First-principles data

Task: estimate the revPBE+D3 result for In$_2$GaSb$_3$ (I$\bar{4}$m2) (remark: without LO-TO splitting).
Answer: highest optical phonon frequency at Γ 206 cm^-1

Q: What does DFT-LDA give for Al$_5$P$_3$As$_2$ (R3m) (remark: doubtful: it includes the strain energy of another functional's geometry)?
A: The ΔE$_f$ is -0.55 eV/atom.

Task: estimate the GFN1-xTB (tight binding) result for AlB$_5$P$_6$ (Amm2).
Answer: average volume per atom 17.6 Å3/atom

Q: What does DFT (PBE) give for Ta$_3$Co$_3$Ge$_2$Si (P$\bar{6}$)?
A: The average volume per atom is 14.0 Å3/atom.

Q: What does DFT (PBEsol) give for GaSc$_2$AlN$_4$ (I4/mmm) (at 6 GPa)?
A: The average volume per atom is 9.9 Å3/atom.

Q: What does DFT (PBEsol) give for PdNiGe (P4/nmm) (remark: doubtful: it includes the strain energy of another functional's geometry)?
A: The ΔE$_f$ is -0.49 eV/atom.

Q: What does DFT (PBE) give for lutetium tantalate (LuTaO$_4$) (R$\bar{3}$m)?
A: The softest optical mode frequency at q = 0 (negative if unstable) is -66.55 cm^-1.

Task: estimate the DFT (PBEsol) result for GdScTe$_2$ (R$\bar{3}$m) (+0.8% uniaxial strain along [1-100]).
Answer: average volume per atom 26.8 Å3/atom

Task: estimate the DFT (PBE) result for InGa$_3$O$_6$ (R32) (remark: doubtful: it includes the strain energy of another functional's geometry).
Answer: E − E(R3 ordering) 0.526 meV/atom

Task: estimate the DFT (PBEsol) result for Pb$_4$SnS$_4$Te (R3m) (+4.5% uniaxial strain along [010], other dimensions held).
Answer: strain energy E$_s$ 14.87 meV/atom and stress along the uniaxial loading direction (positive for tension) 3.801 GPa

Q: What does DFT (PBE) give for Pt2NiCuAl5 (P3m1)?
A: The average volume per atom is 16.7 Å3/atom.

Task: estimate the PET-OMat-S (machine-learned potential) result for CsPbBr$_2$I (P4/mmm).
Answer: softest optical mode frequency at q = 0 (negative if unstable) -26.86 cm^-1

Q: What does rev-vdW-DF2 give for ScB$_2$N$_3$ (Amm2)?
A: The calculated minimum direct energy gap is 0.643 eV.

Q: What does GFN1-xTB (tight binding) give for a 2D form of zirconium diselenide (ZrSe$_2$) (+6% uniaxial strain in its plane, at right angles to a shortest lattice vector, other dimensions held)?
A: The softest optical mode frequency at q = 0 (negative if unstable) is 74.93 cm^-1.

Q: What does PET-OMat-S (machine-learned potential) give for cobalt aluminide (CoAl) (R$\bar{3}$m)?
A: The average volume per atom is 12.4 Å3/atom.

Q: What does r2SCAN meta-GGA give for ZrW$_2$TiSi$_4$ (Pmm2)?
A: The cell length a is 3.216 angstrom, the b is 7.789 angstrom, the c-axis length is 4.982 angstrom, the mass per unit volume is 8.238 g/cm³, the average nearest-neighbor distance is 2.577 angstrom and the shortest Si–neighbor distance in the first coordination shell is 2.545 angstrom.

Task: estimate the PET-OMat-S (machine-learned potential) result for a 2D form of Sc$_2$PCl$_2$I (-3% biaxial strain in its plane).
Answer: strain energy E$_s$ 10.53 meV/atom and mean in-plane stress (σ$_{xx}$ + σ$_{yy}$)/2 (negative in compression) -2.604 N/m

Q: What does r2SCAN meta-GGA give for HfZrSn$_2$Se$_8$ (C2) (-1% biaxial strain in the (010) plane) (remark: doubtful)?
A: The hole effective mass (harmonic mean over directions) is 0.688 m₀.

Task: estimate the DFT (PBEsol) result for Ti2TaMoAl12 (P4/mmm, #123).
Answer: calculated bandgap 0.00 eV

Q: What does MACE-MPA-0 (machine-learned potential) give for CoAgAl$_2$ (P4/mmm) (-1% uniaxial strain along [001])?
A: The strain energy E$_s$ is 0.258 meV/atom and the stress along the uniaxial loading direction (positive for tension) is -0.610 GPa.

Q: What does r2SCAN+rVV10+SOC give for Sn$_3$C$_3$Si$_2$ (P3m1)?
A: The calculated bandgap is 0.00 eV.

Task: estimate the HSE06 hybrid DFT result for Al$_5$P$_3$Sb$_2$ (R3m).
Answer: calculated minimum direct energy gap 1.080 eV

Task: estimate the PET-MAD-S 1.6 (machine-learned potential) result for CuCd$_2$GaS$_4$ (I$\bar{4}$2m) (-3.6% biaxial strain in the (100) plane, other dimensions held) (remark: without LO-TO splitting).
Answer: highest optical phonon frequency at Γ 363 cm^-1

Task: estimate the DFT-LDA result for rock-salt potassium fluoride.
Answer: shear modulus (VRH average) 21.34 GPa, modulus of elasticity (Hill average) 55.37 GPa, single-crystal elastic constant C11 100.4 GPa, single-crystal elastic constant C12 18.09 GPa and single-crystal elastic constant C44 13.30 GPa
In the lab, it shows a shear modulus of 16.88 GPa (rock salt, 298 K, Hill average of single-crystal constants, ultrasonic pulse), a Young's modulus of 42.58 GPa (NaCl structure, polycrystal, 298 K, Voigt-Reuss-Hill average of single-crystal constants, from single-crystal elastic constants), a C11 of 65.6 GPa (single crystal, 300 K), a C12 of 15.2 GPa (single crystal, 300 K) and a C44 of 12.5 GPa (cubic, single crystal, 298 K).